cubic K2AgInF6 (Fm-3m) by GGA-PBEsol (remark: without LO-TO splitting) -> ω_max(Γ) 502 cm^-1
tetragonal Sr2TiPbO6 (P4/mmm) by GGA-PBEsol (remark: without LO-TO splitting) -> ω_max(Γ) 769 cm^-1
GaAlAsSb (R3m) by PBE+D3(BJ) (remark: without LO-TO splitting) -> ω_max(Γ) 327 cm^-1
orthorhombic PbGeSi4 (Imm2) by PET-MAD-S 1.6 (machine-learned potential) (remark: without LO-TO splitting) -> ω_max(Γ) 467 cm^-1
rhombohedral antimony (R-3m), uniaxial strain ε = +1% along [11-20] by PET-MAD-S 1.6 (machine-learned potential) (remark: without LO-TO splitting) -> ω_max(Γ) 159 cm^-1; vs experimental value: unstrained Sb (A7 (Sb-I), R-3m): highest zone-centre phonon = 149.8 cm⁻¹ (300 K, Raman spectroscopy)
ScY2AlO6 (P-6m2) by MACE-MPA-0 (machine-learned potential) (remark: without LO-TO splitting) -> ω_max(Γ) 812 cm^-1
NiCuAl2 (P4/mmm), +1% biaxial strain in the (100) plane by r²SCAN (remark: without LO-TO splitting) -> ω_max(Γ) 351 cm^-1
4H-SiC (P63mc), -2% uniaxial strain along [11-20] by GFN1-xTB (tight binding) (remark: without LO-TO splitting) -> ω_max(Γ) 766 cm^-1; vs experimental value: unstrained SiC (3-layer polytype, F-43m): highest zone-centre phonon = 795 cm⁻¹ (Raman)
trigonal GdLuO3 (P3m1) by MACE-MPA-0 (machine-learned potential) (remark: without LO-TO splitting) -> ω_max(Γ) 491 cm^-1
B4 magnesium oxide, uniaxial strain ε = -1.6% along [1-100] by GGA-PBEsol (remark: without LO-TO splitting) -> ω_max(Γ) 531 cm^-1; vs experimental value: unstrained MgO (rocksalt, Fm-3m): highest zone-centre phonon = 396 cm⁻¹ (single crystal, 300 K, infrared spectroscopic ellipsometry)
rock salt cesium chloride (Fm-3m), (001) biaxial strain, ε_∥ = +2%, ε_⊥ = 0 by GGA-PBEsol (remark: without LO-TO splitting) -> ω_max(Γ) 100 cm^-1; vs experimental value: CsCl (Pm-3m): highest zone-centre phonon = 101 cm⁻¹ (film, far-infrared transmission)
tetragonal BZrN2Cl (I-4m2) by LDA (remark: without LO-TO splitting) -> ω_max(Γ) 1670 cm^-1
rhombohedral BaFe2HfO6 (R3) by SevenNet-l3i5 (machine-learned potential) (remark: without LO-TO splitting) -> ω_max(Γ) 644 cm^-1
cubic NaLaRuTaO6 (F-43m) by CHGNet 0.3.0 (machine-learned potential) (remark: without LO-TO splitting) -> ω_max(Γ) 852 cm^-1
cubic praseodymium nitride (Fm-3m) by SevenNet-0 (machine-learned potential) (remark: without LO-TO splitting) -> ω_max(Γ) 165 cm^-1
Al2SeS, sheet by GGA-PBEsol (remark: without LO-TO splitting) -> ω_max(Γ) 474 cm^-1
monoclinic ordered Zr0.5Hf0.5O2 (P2_1/c), uniaxial strain ε = -0.75% along [001] by GGA-PBEsol (remark: without LO-TO splitting) -> ω_max(Γ) 780 cm^-1
4H-tin disulfide by PBE+D3(BJ) (remark: without LO-TO splitting) -> ω_max(Γ) 350 cm^-1; vs experimental value: SnS2 (P-3m1): highest zone-centre phonon = 339 cm⁻¹ (single crystal, room-temperature far-infrared reflectivity)
trigonal ordered Ge0.25Si0.75 (P3m1) by GGA-PBE (remark: without LO-TO splitting) -> ω_max(Γ) 484 cm^-1; vs experimental value: Ge0.25Si0.75 (diamond-type random alloy, Fd-3m): highest zone-centre phonon = 502 cm⁻¹ (film, 300 K, Raman scattering)
Cu2O (Pn-3m), +1.5% biaxial strain in the (001) plane by PET-OMAD-S+D3(BJ) (machine-learned potential) (remark: without LO-TO splitting) -> ω_max(Γ) 692 cm^-1; vs experimental value: unstrained Cu2O (cuprite, Pn-3m): highest zone-centre phonon = 605 cm⁻¹ (single crystal, infrared reflectance with Kramers-Kronig transformation)
hexagonal CsBa2PBr2 (P-6m2) by SevenNet-l3i5 (machine-learned potential) (remark: without LO-TO splitting) -> ω_max(Γ) 201 cm^-1
cinnabar (mercury sulfide), -1.5% (10-10) biaxial strain by PBE+D3(BJ) (remark: without LO-TO splitting) -> ω_max(Γ) 321 cm^-1; vs experimental value: unstrained HgS (cinnabar, P3121): highest zone-centre phonon = 347.6 cm⁻¹ (powder, Raman spectroscopy)
Pb2HfTiO6 (Pmm2) by MACE-MPA-0 (machine-learned potential) (remark: without LO-TO splitting) -> ω_max(Γ) 690 cm^-1
cubic HfNiGe (F-43m), -1% (001) biaxial strain by GGA-PBE (remark: without LO-TO splitting) -> ω_max(Γ) 246 cm^-1
cinnabar-type mercury selenide (P3_221) by rev-vdW-DF2 (remark: without LO-TO splitting) -> ω_max(Γ) 202 cm^-1; vs experimental value: HgSe (F-43m): highest zone-centre phonon = 132 cm⁻¹ (far-infrared reflectivity)
Ni2ZnGe (Fm-3m) by GGA-PBEsol (remark: without LO-TO splitting) -> ω_max(Γ) 220 cm^-1
trigonal cesium antimony iodide (P-3m1), +2.4% (0001) biaxial strain by GGA-PBE (remark: without LO-TO splitting) -> ω_max(Γ) 156 cm^-1; vs experimental value: unstrained Cs3Sb2I9 (layered polymorph, P-3m1): highest zone-centre phonon = 166.3 cm⁻¹ (powder, 300 K, Raman spectroscopy)
cubic silver arsenate (P-43n) by MACE-MPA-0 (machine-learned potential) (remark: without LO-TO splitting) -> ω_max(Γ) 701 cm^-1
calcite-type indium borate by GGA-PBE (remark: without LO-TO splitting) -> ω_max(Γ) 1195 cm^-1
Mg2ZnO3 (P-3m1) by LDA (remark: without LO-TO splitting) -> ω_max(Γ) 634 cm^-1
trigonal TiSnS3Se (P3m1), (0001) biaxial strain, ε_∥ = +2.4%, ε_⊥ = 0 by PBE+D3(BJ) (remark: without LO-TO splitting) -> ω_max(Γ) 347 cm^-1
BaSrF4 (P4/mmm) by PET-MAD-S 1.6 (machine-learned potential) (remark: without LO-TO splitting) -> ω_max(Γ) 339 cm^-1